DFT results

- InGaAs2 in P-4m2, on the lattice of InGaSb2: PET-OMat-S (machine-learned potential) elastic stiffness coefficient c$_{44}$ 23.94 GPa, isotropic Poisson ratio (VRH) 0.016, aggregate compressional wave velocity V$_P$ 3.242 km s⁻¹, transverse acoustic velocity v$_T$ in polycrystalline form 2.274 km s⁻¹, Debye characteristic temperature from elastic data 228.6 K
- tetragonal barium magnesium silicide (BaMgSi) in P4/nmm: PET-OMAD-S (machine-learned potential) elastic stiffness coefficient c$_{44}$ 17.28 GPa, isotropic Poisson ratio (VRH) 0.214, aggregate compressional wave velocity V$_P$ 4.076 km s⁻¹, transverse acoustic velocity v$_T$ in polycrystalline form 2.459 km s⁻¹, Debye characteristic temperature from elastic data 268.7 K
- SrMg2Pb in P4/mmm: PET-MAD-S 1.6 (machine-learned potential) (remark: doubtful: it relaxed to a cell whose proportions differ from the given one's by over 8%) elastic stiffness coefficient c$_{44}$ 24.04 GPa, isotropic Poisson ratio (VRH) 0.342, aggregate compressional wave velocity V$_P$ 2.978 km s⁻¹, transverse acoustic velocity v$_T$ in polycrystalline form 1.461 km s⁻¹, Debye characteristic temperature from elastic data 156.7 K
- Ti3Mo3C2O4 in P-3m1: PBEsol elastic stiffness coefficient c$_{44}$ 121.6 GPa, isotropic Poisson ratio (VRH) 0.278, aggregate compressional wave velocity V$_P$ 8.008 km s⁻¹, transverse acoustic velocity v$_T$ in polycrystalline form 4.441 km s⁻¹, Debye characteristic temperature from elastic data 681.8 K
- trigonal SiSn in P3m1: GFN1-xTB (tight binding) elastic stiffness coefficient c$_{44}$ 17.57 GPa, isotropic Poisson ratio (VRH) 0.369, empirically estimated Vickers hardness 2.762 GPa, aggregate compressional wave velocity V$_P$ 4.459 km s⁻¹, transverse acoustic velocity v$_T$ in polycrystalline form 2.030 km s⁻¹, Debye characteristic temperature from elastic data 225.8 K
- hexagonal zirconium silver boride (ZrAg$_3$B$_2$) in P6/mmm: PET-OMat-S (machine-learned potential) elastic stiffness coefficient c$_{44}$ 90.88 GPa
- 4H-ZnS in P63mc, started as P63mc (form 1): SevenNet-l3i5+D3(BJ) (machine-learned potential) elastic stiffness coefficient c$_{44}$ 25.07 GPa, E − E$_{WZ}$ -4.37 meV per atom
- In2NP in P3m1: PBE elastic stiffness coefficient c$_{44}$ 27.48 GPa, isotropic Poisson ratio (VRH) 0.319, empirically estimated Vickers hardness 4.754 GPa, aggregate compressional wave velocity V$_P$ 4.669 km s⁻¹, transverse acoustic velocity v$_T$ in polycrystalline form 2.407 km s⁻¹, Debye characteristic temperature from elastic data 290.9 K
- tetragonal PbTiO$_2$Te in P4/mmm: SevenNet-0 (machine-learned potential) elastic stiffness coefficient c$_{44}$ 4.66 GPa, isotropic Poisson ratio (VRH) 0.348
- hexagonal Hf$_3$Co$_3$GeSi$_2$ in P$\bar{6}$: SevenNet-l3i5 (machine-learned potential) elastic stiffness coefficient c$_{44}$ 78.09 GPa, isotropic Poisson ratio (VRH) 0.349, aggregate compressional wave velocity V$_P$ 4.924 km s⁻¹, transverse acoustic velocity v$_T$ in polycrystalline form 2.372 km s⁻¹, Debye characteristic temperature from elastic data 324.1 K
- rhombohedral lanthanum scandium oxide (La$_5$ScO$_9$) in R3: MACE-MPA-0 (machine-learned potential) elastic stiffness coefficient c$_{44}$ 48.86 GPa, isotropic Poisson ratio (VRH) 0.342, aggregate compressional wave velocity V$_P$ 4.505 km s⁻¹, transverse acoustic velocity v$_T$ in polycrystalline form 2.207 km s⁻¹, Debye characteristic temperature from elastic data 291.8 K
- hexagonal lanthanum cobalt iodide (La$_2$Co$_2$I) in P$\bar{6}$m2: PET-OMat-S (machine-learned potential) elastic stiffness coefficient c$_{44}$ 19.07 GPa, isotropic Poisson ratio (VRH) 0.290, aggregate compressional wave velocity V$_P$ 3.521 km s⁻¹, transverse acoustic velocity v$_T$ in polycrystalline form 1.914 km s⁻¹, Debye characteristic temperature from elastic data 215.5 K
- tetragonal Pt$_2$AgIn intermetallic in P4/mmm: MACE-MPA-0 (machine-learned potential) elastic stiffness coefficient c$_{44}$ 59.78 GPa, isotropic Poisson ratio (VRH) 0.348, aggregate compressional wave velocity V$_P$ 3.784 km s⁻¹, transverse acoustic velocity v$_T$ in polycrystalline form 1.826 km s⁻¹, Debye characteristic temperature from elastic data 237.1 K
- trigonal Al$_2$AsBi in P3m1: PBE+D3(BJ) (remark: doubtful) elastic stiffness coefficient c$_{44}$ 22.62 GPa, isotropic Poisson ratio (VRH) 0.284, aggregate compressional wave velocity V$_P$ 4.184 km s⁻¹, transverse acoustic velocity v$_T$ in polycrystalline form 2.298 km s⁻¹, Debye characteristic temperature from elastic data 253.2 K
- hexagonal magnesium diboride: MACE-MPA-0 (machine-learned potential) elastic stiffness coefficient c$_{44}$ 69.98 GPa, isotropic Poisson ratio (VRH) 0.215, aggregate compressional wave velocity V$_P$ 10.76 km s⁻¹, transverse acoustic velocity v$_T$ in polycrystalline form 6.487 km s⁻¹, Debye characteristic temperature from elastic data 1010 K [expt.: Poisson's ratio 0.183 (ceramic, resonant ultrasound spectroscopy), Debye temperature 920 K (calorimetric, effective value from 300 K specific heat)]
- rhombohedral TiMoCN in R3m: MACE-MPA-0 (machine-learned potential) elastic stiffness coefficient c$_{44}$ 97.69 GPa, isotropic Poisson ratio (VRH) 0.322, aggregate compressional wave velocity V$_P$ 7.402 km s⁻¹, transverse acoustic velocity v$_T$ in polycrystalline form 3.791 km s⁻¹, Debye characteristic temperature from elastic data 588.3 K
- VNbCN in P3m1: PET-OMat-S (machine-learned potential) elastic stiffness coefficient c$_{44}$ 91.88 GPa, isotropic Poisson ratio (VRH) 0.306, aggregate compressional wave velocity V$_P$ 8.110 km s⁻¹, transverse acoustic velocity v$_T$ in polycrystalline form 4.284 km s⁻¹, Debye characteristic temperature from elastic data 661.5 K
- Ge7Sn5 in R3: PET-OMat-S (machine-learned potential) elastic stiffness coefficient c$_{44}$ 24.89 GPa, isotropic Poisson ratio (VRH) 0.238, empirically estimated Vickers hardness 4.527 GPa, aggregate compressional wave velocity V$_P$ 4.068 km s⁻¹, transverse acoustic velocity v$_T$ in polycrystalline form 2.386 km s⁻¹, Debye characteristic temperature from elastic data 256.5 K
- rhombohedral scandium indium nitride (Sc$_6$InN$_7$) in R$\bar{3}$m: MACE-MPA-0 (machine-learned potential) elastic stiffness coefficient c$_{44}$ 120.3 GPa, isotropic Poisson ratio (VRH) 0.204, aggregate compressional wave velocity V$_P$ 8.673 km s⁻¹, transverse acoustic velocity v$_T$ in polycrystalline form 5.286 km s⁻¹, Debye characteristic temperature from elastic data 765.1 K
- cubic Li$_3$Zn intermetallic in Fm$\bar{3}$m: PBEsol elastic stiffness coefficient c$_{44}$ 21.89 GPa, isotropic Poisson ratio (VRH) 0.336
- trigonal Al$_2$NP in P3m1: RPBE elastic stiffness coefficient c$_{44}$ 51.43 GPa
- trigonal tin silicide (SnSi$_5$) in P3m1, at the lattice parameters of GeSi$_5$: GFN1-xTB (tight binding) elastic stiffness coefficient c$_{44}$ 25.67 GPa, isotropic Poisson ratio (VRH) 0.353, aggregate compressional wave velocity V$_P$ 6.688 km s⁻¹, transverse acoustic velocity v$_T$ in polycrystalline form 3.190 km s⁻¹, Debye characteristic temperature from elastic data 379.3 K
- fcc titanium: r2SCAN elastic stiffness coefficient c$_{44}$ 65.45 GPa, isotropic Poisson ratio (VRH) 0.341, aggregate compressional wave velocity V$_P$ 6.029 km s⁻¹, transverse acoustic velocity v$_T$ in polycrystalline form 2.959 km s⁻¹, Debye characteristic temperature from elastic data 382.1 K [expt.: Ti (P63/mmc): Poisson's ratio 0.32 (commercially pure), longitudinal speed of sound 6000 m/s, or 6 km/s (293 K), Debye temperature 425 K (calorimetric, from low-temperature specific heat, critically selected value); Ti (hcp, P63/mmc): transverse speed of sound 3092 m/s (polycrystal)]
- In7P4As3 in R3m: GFN1-xTB (tight binding) elastic stiffness coefficient c$_{44}$ 17.33 GPa, isotropic Poisson ratio (VRH) 0.352, empirically estimated Vickers hardness 3.014 GPa, aggregate compressional wave velocity V$_P$ 4.170 km s⁻¹, transverse acoustic velocity v$_T$ in polycrystalline form 1.991 km s⁻¹, Debye characteristic temperature from elastic data 221.8 K